DFT results

crystal, symmetry, system, observed, theory, remark, result
CaZn₂P₂ (calcium zinc phosphide), No. 164, biaxially strained by +1% in the (0001) plane, -, LDA, -, electron effective mass m* 0.31 mₑ
cadmium metastannate, No. 155, biaxially strained by -1.5% in the (112̄0) plane, unstrained CdSnO3 (Pnma): optical gap 3.0 eV (at an unstated temperature), PBE0@PBE, -, calculated direct band gap 2.764 eV
TiTaNbC₃ (titanium tantalum niobium carbide), No. 107, uniaxially strained by -0.5% along [110], -, r²SCAN, -, cell length a 3.131 angstrom; unit-cell edge length c 13.29 angstrom; D_calc 9.121 g/cm³; avg. NN distance rNN 2.176 angstrom; shortest C nearest-neighbour distance 2.161 angstrom; largest C–ligand distance in the first coordination shell 2.300 angstrom
cubic perovskite potassium metaniobate, -, -, -, SevenNet-0 (machine-learned potential), -, energy difference ΔE with respect to the R3m phase 10.73 meV atom⁻¹
monoclinic HfO2, P21/c, +3% biaxial strain in the (001) plane, unstrained HfO2 (P21/c): volume 11.53 Å³/atom (diffraction), GGA-PBE, -, atomic volume 12.1 Å³/atom
ScInGa₂S₆ (scandium indium gallium sulfide), No. 164, -, -, HSE06, doubtful: the result may owe much to the strain of another method's geometry, calculated direct band gap 0.935 eV
Al₂As₃B, No. 156, -, -, MACE-MPA-0 (machine-learned potential), -, atomic volume 20.5 Å³/atom
TiTaSi₄ (titanium tantalum silicide), No. 51, -, -, LDA, -, cell length a 3.551 angstrom; lattice parameter b 3.498 angstrom; unit-cell edge length c 13.62 angstrom; D_calc 6.698 g/cm³; avg. NN distance rNN 2.486 angstrom
ordered Sn₀.₂₅Si₀.₇₅C, No. 38, uniaxially strained by +0.8% along [100], -, r²SCAN, -, calculated direct band gap 1.664 eV
CaNi2P2, I4/mmm, -, "a = 3.916, c = 9.363 Å", GGA-PBEsol, -, cell length a 3.862 angstrom; unit-cell edge length c 9.259 angstrom; D_calc 5.275 g/cm³; avg. NN distance rNN 2.398 angstrom; shortest Ca nearest-neighbour distance 2.962 angstrom; largest Ca–ligand distance in the first coordination shell 3.015 angstrom
Ru₂Co₄InAl intermetallic, No. 166, -, -, MACE-MPA-0 (machine-learned potential), -, C11 316.7 GPa; C12 171.8 GPa; C13 137.3 GPa; C33 317.5 GPa; C44 28.94 GPa
C₂N₃Nb₅, No. 166, -, -, GGA-PBEsol, -, atomic volume 10.7 Å³/atom
KHgSb, P63/mmc, -, -, LDA, without LO-TO splitting, highest Γ-point phonon frequency 141 cm^-1
ordered W₀.₇₅Mo₀.₂₅Se₂, No. 25, biaxially strained by -1.5% in the (010) plane, -, rev-vdW-DF2, -, E(ε) − E(0) 6.796 meV atom⁻¹; mean in-plane stress σ∥ (positive = tensile) -3.519 GPa
HfZr3O8, Amm2, -, -, SCAN, -, calculated band-gap energy 4.74 eV
palladium thiophosphate, No. 164, uniaxially strained by -1.5% along [11̄00], -, GLLB-SC, -, directionally averaged hole effective mass (harmonic mean) 1.494 mₑ
β-CoGa, -, uniaxially strained by +1.6% along [111], unstrained CoGa (Pm-3m): volume 11.98 Å³/atom (diffraction), PET-MAD-S 1.6 (machine-learned potential), -, atomic volume 11.5 Å³/atom
ordered Hf₀.₅Ti₀.₅Si, No. 11, biaxially strained by +1.2% in the (001) plane, -, r²SCAN, -, largest Hf–ligand distance in the first coordination shell 2.818 angstrom; strain along the (001) plane normal -0.961 %
YAlN₂ (yttrium aluminum nitride), No. 166, pressurized to 12 GPa, -, PET-MAD-S 1.6 (machine-learned potential), -, atomic volume 10.7 Å³/atom
BaH2, Pnma, -, -, r²SCAN, -, calculated direct band gap 3.840 eV
ordered CdSe₀.₅Te₀.₅, No. 156, -, -, LDA, -, C44 12.46 GPa; Hill-averaged Poisson ratio 0.363; longitudinal sound speed in the polycrystalline material 3.436 km/s; transverse acoustic velocity vT in polycrystalline form 1.595 km/s; elastic-constant Debye temperature TD 171.2 K
zinc-blende Si₀.₅Sn₀.₅, -, -, -, MACE-MPA-0 (machine-learned potential), -, energy difference ΔE with respect to the P3̄m1 phase -6.32 meV atom⁻¹
zinc-blende copper monochloride, No. 216, -, -, GGA-PBEsol, -, extraordinary minus ordinary refractive index 0.000
ZrPtS₄ (zirconium platinum sulfide), No. 10, -, -, GGA-PBE, doubtful: it includes the strain energy of another functional's geometry, ΔHf -1.01 eV atom⁻¹
PdPtSn₈ intermetallic, No. 21, uniaxially strained by +1.5% along [100], -, GGA-PBE, -, calculated band-gap energy 0.00 eV
CoNi2Si6, Immm, +2.25% biaxial strain in the (001) plane, -, GGA-PBEsol, -, largest Si–ligand distance in the first coordination shell 2.358 angstrom; strain along the (001) plane normal -1.490 %
NbW₂Ge₆ (niobium tungsten germanide), No. 21, -, -, r²SCAN, -, electronic density of states near the Fermi level (within about 0.2 eV) 0.311 states/eV per atom
tetragonal tin difluoride, -, "(001) in-plane biaxial strain of +2%, no out-of-plane cell relaxation", -, GGA-PBEsol, -, calculated direct band gap 3.733 eV
Pb6SSe2Te3, C2/m, +1.2% biaxial strain in the (001) plane, -, GGA-PBEsol, doubtful, directionally averaged hole effective mass (harmonic mean) 0.111 mₑ
GdPt₂AgZn₂ intermetallic, No. 44, biaxially strained by +2.4% in the (001) plane, -, PET-OMat-S (machine-learned potential), -, atomic volume 18.0 Å³/atom
Mn₂SnMoO₇ (manganese tin molybdenum oxide), No. 8, -, -, MACE-MPA-0 (machine-learned potential), doubtful: it relaxed to a cell whose proportions differ from the given one's by over 8%, Voigt–Reuss–Hill shear modulus 28.63 GPa; modulus of elasticity (Hill average) 77.19 GPa; Hill-averaged Poisson ratio 0.348; longitudinal sound speed in the polycrystalline material 5.274 km/s; transverse acoustic velocity vT in polycrystalline form 2.546 km/s; elastic-constant Debye temperature TD 346.1 K
CoNiV₄O₁₂ (cobalt nickel vanadium oxide), No. 5, -, -, PBE+U, -, magnetic moment per atom 0.06 Bohr magnetons per atom